Calculated properties

With PBE, we obtain for Ca2 Ge1 N4 Ti1 (space group I$\bar{4}$) a computed band gap of 2.85 eV.
Calculations on InGaTe2 (space group P-6m2) with r²SCAN (remark: doubtful: it includes the strain energy of another functional's geometry) yield an energy of formation of -0.43 eV per atom.
With PET-OMat-S (machine-learned potential), we obtain for ordered Sn$_{0.5}$Si$_{0.5}$O$_{2}$ (space group Cmmm) a volume of 10.2 Å³ per atom.
With PET-OMAD-S (machine-learned potential), we obtain for ordered Sc$_{0.5}$Ga$_{0.5}$N (space group Imma) an energy relative to the R-3m order of 27.38 meV/atom.
With PET-OMAD-S (machine-learned potential), we obtain for I1 P2 Sr1 Ta1 (space group Ima2) (remark: without LO-TO splitting) a top optical phonon of 499 cm⁻¹.
Calculations on ordered Co$_{2}$Sb$_{0.75}$As$_{0.25}$ (space group P4mm) (spin-polarized, FM) with PBEsol (remark: doubtful) yield a net moment of 0.71 μB per atom.
Calculations on Ca2 Cs1 I6 Rb1 (space group P4/mmm) with PET-OMat-S+D3(BJ) (machine-learned potential) yield an elastic constant C44 of 6.03 GPa.
Calculations on I1 Na1 (space group Fm$\bar{3}$m) with r²SCAN yield a volume of 33.5 Å³ per atom. In the lab, it shows a volume of 33.90 Å³/atom (diffraction).